HfTi<sub>2</sub>Rh<sub>3</sub>Ni<sub>2</sub>B in Amm2, orthorhombic | r2SCAN | D(E) averaged from about 0.4 eV below to about 0.4 eV above E<sub>F</sub>: 0.428 states/eV per atom | highest Γ-point phonon frequency of the simulation cell: 524.0 cm⁻¹ | E<sub>mix</sub> (ref. Hf<sub>3</sub>Rh<sub>3</sub>Ni<sub>2</sub>B and Ti<sub>3</sub>Rh<sub>3</sub>Ni<sub>2</sub>B, both P-62m): 14.70 meV per atom
HfTaPt<sub>10</sub> in C2/m, monoclinic | HSE12s | D(E) averaged from about 0.4 eV below to about 0.4 eV above E<sub>F</sub>: 0.560 states/eV per atom
MgYPdSi<sub>2</sub> in F222, orthorhombic | PBEsol | D(E) averaged from about 0.4 eV below to about 0.4 eV above E<sub>F</sub>: 0.238 states/eV per atom | highest Γ-point phonon frequency of the simulation cell: 487.3 cm⁻¹
Sc3Ni2Pt in P-3m1 | PBEsol | D(E) averaged from about 0.4 eV below to about 0.4 eV above E<sub>F</sub>: 0.690 states/eV per atom | E<sub>mix</sub> (ref. ScNi and ScPt, both Pm-3m): -13.72 meV per atom
HfTiAl2 in Cmmm | LDA | D(E) averaged from about 0.4 eV below to about 0.4 eV above E<sub>F</sub>: 0.833 states/eV per atom
CuCN2 in Cmcm, on the lattice of NiCN2 | r2SCAN (remark: doubtful: a missing or small moment may come from starting with too little spin, or none) | D(E) averaged from about 0.4 eV below to about 0.4 eV above E<sub>F</sub>: 0.533 states/eV per atom
NaNiO<sub>2</sub> in P2<sub>1</sub>/c, monoclinic | optB86b-vdW | D(E) averaged from about 0.4 eV below to about 0.4 eV above E<sub>F</sub>: 0.318 states/eV per atom | spin polarization ratio near the Fermi energy: 72.14 % | largest local spin magnetic moment μ<sub>spin</sub>: 0.709 Bohr magnetons; vs experimental value: NaNiO2 (monoclinic Jahn-Teller distorted layered structure, C2/m): ordered moment 1 μB (powder, for Ni, neutron diffraction)
NiWSe<sub>4</sub> in P2/c, monoclinic | PBEsol | D(E) averaged from about 0.4 eV below to about 0.4 eV above E<sub>F</sub>: 0.626 states/eV per atom | Hill shear modulus: 35.55 GPa | isotropic Young's modulus in the Voigt–Reuss–Hill (VRH) scheme: 95.79 GPa | ν<sub>VRH</sub>: 0.347 | aggregate compressional wave velocity V<sub>P</sub>: 4.258 km/s | transverse wave speed c<sub>T</sub> in a polycrystalline solid: 2.061 km/s
RbRuO3 in R-3m | PBEsol | D(E) averaged from about 0.4 eV below to about 0.4 eV above E<sub>F</sub>: 0.364 states/eV per atom
Sc<sub>5</sub>Nb<sub>2</sub>O<sub>12</sub> in C2/m, monoclinic, -1.5% biaxial strain in the (100) plane | LDA | D(E) averaged from about 0.4 eV below to about 0.4 eV above E<sub>F</sub>: 0.058 states/eV per atom
KInS in Pnma, orthorhombic | r2SCAN | D(E) averaged from about 0.4 eV below to about 0.4 eV above E<sub>F</sub>: 0.169 states/eV per atom
Sc<sub>6</sub>Pd<sub>3</sub>LiAg<sub>2</sub> in Immm, orthorhombic | LDA | D(E) averaged from about 0.4 eV below to about 0.4 eV above E<sub>F</sub>: 0.872 states/eV per atom
Ca<sub>2</sub>HfZrSb<sub>3</sub>P in Pm, monoclinic | PBEsol | D(E) averaged from about 0.4 eV below to about 0.4 eV above E<sub>F</sub>: 0.291 states/eV per atom | Hill shear modulus: 34.64 GPa | isotropic Young's modulus in the Voigt–Reuss–Hill (VRH) scheme: 88.32 GPa | highest Γ-point phonon frequency of the simulation cell: 257.8 cm⁻¹ | E<sub>mix</sub> (ref. Ca<sub>2</sub>HfZrSb<sub>4</sub> and Ca<sub>2</sub>HfZrP<sub>4</sub>, both P2/m): 30.00 meV per atom | ν<sub>VRH</sub>: 0.275
InSb in Cmcm | r2SCAN+D3(BJ) | D(E) averaged from about 0.4 eV below to about 0.4 eV above E<sub>F</sub>: 0.376 states/eV per atom
SrPdMnGe<sub>2</sub> in F222, orthorhombic | OFR2 | D(E) averaged from about 0.4 eV below to about 0.4 eV above E<sub>F</sub>: 0.462 states/eV per atom | spin polarization ratio near the Fermi energy: 20.02 % | largest local spin magnetic moment μ<sub>spin</sub>: 3.414 Bohr magnetons
Pt<sub>4</sub>Al<sub>3</sub>GaGe<sub>4</sub> in P-43m, cubic | r2SCAN (remark: doubtful) | D(E) averaged from about 0.4 eV below to about 0.4 eV above E<sub>F</sub>: 0.352 states/eV per atom
TaMoC<sub>2</sub> in P-6, hexagonal | WC | D(E) averaged from about 0.4 eV below to about 0.4 eV above E<sub>F</sub>: 0.417 states/eV per atom
fcc Ti | LDA | D(E) averaged from about 0.4 eV below to about 0.4 eV above E<sub>F</sub>: 1.561 states/eV per atom
Cu<sub>3</sub>CdZn<sub>2</sub>O<sub>6</sub> in P3m1, trigonal | PBEsol+D3 | D(E) averaged from about 0.4 eV below to about 0.4 eV above E<sub>F</sub>: 0.675 states/eV per atom
Ti<sub>2</sub>Mo<sub>2</sub>S<sub>5</sub>Te<sub>3</sub> in P3m1, trigonal | r2SCAN+D3(BJ) | D(E) averaged from about 0.4 eV below to about 0.4 eV above E<sub>F</sub>: 0.401 states/eV per atom
HfMoGe in Pnma, orthorhombic | vdW-DF3-opt2 | D(E) averaged from about 0.4 eV below to about 0.4 eV above E<sub>F</sub>: 0.462 states/eV per atom
Zr4S2Se5Te in P3m1 | rVV10 | D(E) averaged from about 0.4 eV below to about 0.4 eV above E<sub>F</sub>: 0.243 states/eV per atom
BaSrPt<sub>2</sub>Ga<sub>2</sub>Sn<sub>4</sub> in Amm2, orthorhombic | HSE06 | D(E) averaged from about 0.4 eV below to about 0.4 eV above E<sub>F</sub>: 0.293 states/eV per atom | Hill shear modulus: 31.09 GPa | isotropic Young's modulus in the Voigt–Reuss–Hill (VRH) scheme: 80.89 GPa | highest Γ-point phonon frequency of the simulation cell: 203.7 cm⁻¹ | E<sub>mix</sub> (ref. BaPtGaSn<sub>2</sub> and SrPtGaSn<sub>2</sub>, both I4mm): 1.202 meV per atom | ν<sub>VRH</sub>: 0.301
Hf<sub>3</sub>Sc<sub>5</sub>In in Imm2, orthorhombic | HSE06 | D(E) averaged from about 0.4 eV below to about 0.4 eV above E<sub>F</sub>: 1.047 states/eV per atom | E<sub>mix</sub> (ref. Sc<sub>8</sub>In and Hf<sub>8</sub>In, both I4/mmm): 57.79 meV per atom
Cu<sub>10</sub>InSn in C2/m, monoclinic | optB88-vdW | D(E) averaged from about 0.4 eV below to about 0.4 eV above E<sub>F</sub>: 0.277 states/eV per atom
In6SbPTe4 in C2/m | r2SCAN | D(E) averaged from about 0.4 eV below to about 0.4 eV above E<sub>F</sub>: 0.291 states/eV per atom | Hill shear modulus: 25.87 GPa | isotropic Young's modulus in the Voigt–Reuss–Hill (VRH) scheme: 66.49 GPa | ν<sub>VRH</sub>: 0.285 | aggregate compressional wave velocity V<sub>P</sub>: 3.591 km/s | transverse wave speed c<sub>T</sub> in a polycrystalline solid: 1.968 km/s
niobium tungsten ruthenium silicide NbWRu6Si4 in I4/mmm, #139, -1% uniaxial strain along [001] | r2SCAN | D(E) averaged from about 0.4 eV below to about 0.4 eV above E<sub>F</sub>: 0.447 states/eV per atom | elastic strain energy: 1.180 meV per atom | uniaxial normal stress (compression negative): -3.301 GPa
Ir2PdIn2Ga in I4mm | SCAN | D(E) averaged from about 0.4 eV below to about 0.4 eV above E<sub>F</sub>: 0.234 states/eV per atom
Mg<sub>4</sub>PdAu<sub>3</sub>Al<sub>2</sub> in C2, monoclinic | optB86b-vdW | D(E) averaged from about 0.4 eV below to about 0.4 eV above E<sub>F</sub>: 0.334 states/eV per atom
PtGaGe in F-43m, cubic | HSE06 (remark: doubtful) | D(E) averaged from about 0.4 eV below to about 0.4 eV above E<sub>F</sub>: 0.304 states/eV per atom
In<sub>3</sub>Al<sub>3</sub>N<sub>2</sub>Sb<sub>4</sub> in P3m1, trigonal | HSE06 | D(E) averaged from about 0.4 eV below to about 0.4 eV above E<sub>F</sub>: 0.144 states/eV per atom
Mo<sub>3</sub>Rh<sub>5</sub> in Amm2, orthorhombic | HISS+SOC | D(E) averaged from about 0.4 eV below to about 0.4 eV above E<sub>F</sub>: 0.469 states/eV per atom